Simulation summary

C4Si3Ti (Pmm2), biaxially strained by +1% in the (001) plane, cell otherwise fixed by HSE06 hybrid DFT → calculated min. direct gap 2.340 eV
Ag4BrCl3 (I-42m) by DFT-LDA → calculated min. direct gap 0.892 eV
K2CdSnS4 (C2), -0.8% uniaxial strain along [010] by RS-DDH → calculated min. direct gap 3.560 eV
Sr2SiGeO6 (Fm-3m) by HSE06 hybrid DFT → calculated min. direct gap 3.141 eV
InLiS2 (R-3m) by HSE06 hybrid DFT → calculated min. direct gap 2.847 eV [expt.: InLiS2 (orthorhombic wurtzite-type (beta-NaFeO2 type), Pna21): band gap = 3.57 eV (single crystal, 300 K, optical absorption edge)]
AsBi2Ga5P2 (C2) by PBE0 → calculated min. direct gap 1.203 eV
F3O4PSn3 (R3) by HSE06 hybrid DFT → calculated min. direct gap 4.833 eV [expt.: optical gap = 4.31 eV (at room temperature, by diffuse reflectance, on a powder)]
TeAsBr (P3m1), on the lattice of TeAsCl by DFT-LDA → calculated min. direct gap 0.656 eV